Relaxed structures from a DFT study of InSb (F-43m) with Sn on 3.12% of the Sb sites (4.5×10²⁰ cm⁻³); periodic array of neutral dopants, at the undoped r2SCAN+rVV10 lattice

They can include metastable forms, forms that only their symmetry keeps from distorting, and reference structures, such as a clean host or a free molecule. Many lattices were held, and may come from another functional.

A doped cell (32 In, 31 Sb and 1 Sn atoms), relaxed in r2SCAN on the undoped crystal's lattice:
64
Lattice="13.0415 0 0 0 13.0415 0 0 0 13.0415" pbc="T T T"
In 6.516 0.005 0.001
In 13.04 0.003 0.014
In 3.261 3.26 0.001
In 9.781 3.261 0.015
In 6.52 6.521 0.005
In 13.038 6.526 0.001
In 3.257 9.785 0.005
In 9.782 9.781 0.001
Sb 1.629 1.648 1.634
Sb 8.149 1.618 1.634
Sb 4.889 4.891 1.635
Sb 11.424 4.893 1.634
Sb 1.627 8.154 1.635
Sb 8.151 8.153 1.635
Sb 4.888 11.415 1.635
Sb 11.395 11.413 1.633
In 3.248 0.003 3.265
In 9.808 0.032 3.293
In 13.008 3.233 3.294
In 6.531 3.263 3.265
In 3.26 6.525 3.267
In 9.779 6.511 3.266
In 6.517 9.781 3.266
In 13.038 9.794 3.265
Sb 4.89 1.632 4.894
Sn 11.413 1.628 4.89
Sb 1.628 4.892 4.88
Sb 8.151 4.891 4.91
Sb 4.89 8.152 4.894
Sb 11.41 8.153 4.894
Sb 1.63 11.412 4.909
Sb 8.149 11.413 4.88
In 6.53 0.003 6.524
In 13.011 0.032 6.493
In 9.815 3.228 6.49
In 3.248 3.26 6.523
In 6.518 6.524 6.523
In 13.04 6.512 6.524
In 3.262 9.78 6.523
In 9.782 9.795 6.523
Sb 1.627 1.618 8.154
Sb 8.151 1.648 8.153
Sb 4.888 4.891 8.153
Sb 11.394 4.892 8.153
Sb 1.627 8.153 8.153
Sb 8.151 8.155 8.153
Sb 4.889 11.416 8.153
Sb 11.424 11.415 8.154
In 3.26 0.005 9.786
In 9.78 0.004 9.773
In 6.519 3.262 9.786
In 13.038 3.262 9.774
In 3.257 6.521 9.783
In 9.781 6.524 9.786
In 6.521 9.786 9.783
In 13.037 9.782 9.786
Sb 4.889 1.633 11.414
Sb 11.41 1.632 11.415
Sb 1.627 4.891 11.415
Sb 8.152 4.891 11.416
Sb 4.889 8.153 11.414
Sb 11.409 8.153 11.414
Sb 1.627 11.415 11.415
Sb 8.151 11.416 11.415
